Calculated properties

With PBEsol+SOC, we obtain for Rb2CuNiCl6 in P-3m1, #164 (+2% isotropic strain within the (0001) plane) a net magnetization of 0.30 μB per atom.
With optB86b-vdW, we obtain for La2FeIr4Pb3 in P-4m2, #115 a net magnetization of 0.29 μB per atom.
Calculations on MnGeF4 in R-3m, #166 with r²SCANh yield a net magnetization of 0.83 μB per atom.
Calculations on tetrataenite (NiFe) (-1.5% strain applied along the [100] axis) with DFT-PBEsol (remark: not the ground state) yield a net magnetization of 0.00 μB per atom. In the lab, unstrained Fe0.5Ni0.5 (alloy, Fm-3m) shows a saturation moment per atom of 1.69 μB (experimental value quoted from Swartzendruber et al.).
Calculations on V5Ge3 in P63/mcm, #193 with DFT-PBEsol yield a net magnetization of 0.11 μB per atom.
With HSE06+D3(BJ), we obtain for rhombohedral erbium oxide fluoride a net magnetization of 1.00 μB per atom.
With DFT-PBEsol, we obtain for USn3 in P4/mmm, #123 a net magnetization of 0.00 μB per atom.
Calculations on IrCo5Ni4 in P3m1, #156 (P = 5 GPa) with DFT (r2SCAN) yield a net magnetization of 1.25 μB per atom.